First-principles data

BaAu2Al3 (space group P6/mmm) / DFT-PBEsol / cell volume per atom 20.7 A^3/atom
Ga4As3N (space group P-43m) / DFT-r2SCAN / cell volume per atom 19.4 A^3/atom
Eu2Co4AsP3 (space group Amm2) / DFT-HSE06 / cell volume per atom 15.6 A^3/atom
In4AlGaP2As4 (space group Cm), (001) in-plane biaxial strain of +0.75% / PET-MAD-S 1.6+D3(BJ) (machine-learned potential) / cell volume per atom 25.5 A^3/atom
Sc2In2AlN5 (space group R-3m), under 1.5 GPa pressure / DFT-r2SCAN / cell volume per atom 11.2 A^3/atom
PdAuAgIn (space group I-4m2) / PET-OMat-S (machine-learned potential) / cell volume per atom 17.9 A^3/atom
Sc9Hf2Zr (space group Immm), -1.5% strain applied along the [010] axis / SevenNet-0 (machine-learned potential) / cell volume per atom 23.6 A^3/atom
MgCdInBi (space group Pmmm), -0.8% strain applied along the [001] axis / MACE-MPA-0 (machine-learned potential) (remark: doubtful: it relaxed to a cell whose proportions differ from the given one's by over 8%) / cell volume per atom 26.1 A^3/atom
Ta9Sn2Pb (space group C2/m), (100) in-plane biaxial strain of -2.4% / DFT-PBEsol / cell volume per atom 18.2 A^3/atom
BaHfN2 (space group P4/nmm) / optB88-vdW / cell volume per atom 17.9 A^3/atom
AlBN2 (space group P-4m2), at 2.5 GPa / DFT (LDA) / cell volume per atom 7.8 A^3/atom
Hf2S3Se (space group C2/m) / PET-MAD-S 1.6+D3(BJ) (machine-learned potential) / cell volume per atom 23.6 A^3/atom
CaTi2N3 (space group Immm) / DFT-PBEsol / cell volume per atom 11.6 A^3/atom
cotunnite-type zirconia / MACE-MPA-0 (machine-learned potential) / cell volume per atom 10.6 A^3/atom; vs measured: ZrO2 (P21/c): volume 11.72 Å³/atom (diffraction)
Ti2CN4 (space group P-3m1) / r2SCANh+SOC / cell volume per atom 10.4 A^3/atom
Ta3In3Al2 (space group P-62m) / DFT-r2SCAN / cell volume per atom 18.7 A^3/atom
LaZnPN (space group R3m) / BLYP / cell volume per atom 21.2 A^3/atom
ScInAl2N4 (space group P-4m2) / PET-OMat-S (machine-learned potential) / cell volume per atom 12.8 A^3/atom
La3FeSb (space group P4mm) / DFT-PBEsol / cell volume per atom 27.4 A^3/atom
L10 titanium aluminide, -2% strain applied along the [001] axis / DFT (LDA) / cell volume per atom 15.2 A^3/atom
Cs3KS2 (space group P-4m2) / DFT-r2SCAN / cell volume per atom 42.9 A^3/atom
Nb2Ru3Co (space group R-3m) / DFT-r2SCAN / cell volume per atom 14.7 A^3/atom
hexagonal close-packed iridium / DFT (LDA) / cell volume per atom 13.8 A^3/atom; vs measured: Ir (Fm-3m): volume 14.15 Å³/atom (diffraction)
SnGe5Si2 (space group Cmm2), (001) in-plane biaxial strain of +4.5% / HISS+SOC / cell volume per atom 24.4 A^3/atom
RhPdCuAl (space group F-43m), +1% biaxial strain in the (111) plane / PET-OMAD-S (machine-learned potential) / cell volume per atom 13.2 A^3/atom
Ga4AlAs5 (space group R3m) / GFN1-xTB (tight binding) / cell volume per atom 23.6 A^3/atom
Sr2YLaIr (space group P4/mmm) / r2SCAN-L / cell volume per atom 39.0 A^3/atom
beta-Cu2HgI4 (space group I-42m), -3% uniaxial strain along [001] / DFT-PBEsol / cell volume per atom 31.3 A^3/atom; vs measured: unstrained Cu2HgI4 (I-42m): volume 32.45 Å³/atom (diffraction)
LiMgN (space group F-43m) / DFT-r2SCAN / cell volume per atom 10.1 A^3/atom
MgAgAl4 (space group C2/m) / DFT-HSE06 / cell volume per atom 17.4 A^3/atom
Cu10SnGe (space group C2/m), under 3 GPa pressure / DFT-HSE06 / cell volume per atom 12.7 A^3/atom
magnesium silicide (space group Fm-3m), (110) in-plane biaxial strain of +3% / rSCAN / cell volume per atom 22.1 A^3/atom; vs measured: unstrained Mg2Si (Fm-3m): volume 21.34 Å³/atom (diffraction)